Calculated properties

Q: What does rSCAN give for Bi1 O3 Ti1 in R3m?
A: The calculated band gap E_g is 0.00 eV.

Task: estimate the TPSS result for Hf2 O6 Ti1 in P-3m1.
Answer: calculated band gap E_g 1.95 eV

Q: What does PBEsol give for Ge2 O10 Si3 in C2?
A: The calculated band gap E_g is 4.39 eV.

Task: estimate the PBEsol result for Al3 Ga5 N8 in P3m1 (-1% uniaxial strain along [1-100]).
Answer: calculated band gap E_g 2.40 eV

Task: estimate the HSE03 result for NaLiNb2O6 in R3.
Answer: calculated band gap E_g 4.38 eV

Q: What does optB88-vdW give for C15 CaNi2 (at 1.5 GPa)?
A: The calculated band gap E_g is 0.00 eV.
In experiments on CaNi2 (Fd-3m) at ambient pressure, the band gap is 0 eV (a metal, no gap).

Q: What does HSE06@PBE give for Hf1 S8 Sn3 in P2/m (-0.5% biaxial strain in the (001) plane)?
A: The calculated band gap E_g is 0.98 eV.

Task: estimate the r2SCAN result for Ga1 N3 Sc1 Y1 in P3m1.
Answer: calculated band gap E_g 1.08 eV

Q: What does PBE0 give for In1 Te1 in P63/mmc (-0.75% uniaxial strain along [11-20])?
A: The calculated band gap E_g is 1.40 eV.
Experimentally, In1 Te1 (P63/mmc) has a band gap of 2.1 eV (film, 1 layer, scanning tunnelling spectroscopy).

Q: What does HSE03 give for Bi1 Li2 Nb1 O6 in Fm-3m (on the lattice of Li2TaNbO6)?
A: The calculated band gap E_g is 2.98 eV.

Task: estimate the PBE result for MgMn2Se3 in Cmcm.
Answer: calculated band gap E_g 0.53 eV

Q: What does PBE0 give for rocksalt CuCl?
A: The calculated band gap E_g is 2.21 eV.
In experiments on CuCl (γ), the band gap is 3.4 eV (direct).

Task: estimate the optB86b-vdW result for Cu1 O1 Pt1 Se1 in R3m.
Answer: calculated band gap E_g 0.00 eV

Task: estimate the PW91 result for ZrTiPtSe6 in R3.
Answer: calculated band gap E_g 0.25 eV

Q: What does PBEsol give for Ta3NbC4 in Cmmm (+1.5% uniaxial strain along [001])?
A: The calculated band gap E_g is 0.00 eV.

Task: estimate the GFN1-xTB (tight binding) result for an ultrathin sheet of Nb1 S8 W3 (+2.4% uniaxial strain along a shortest lattice vector, other dimensions held).
Answer: calculated band gap E_g 0.00 eV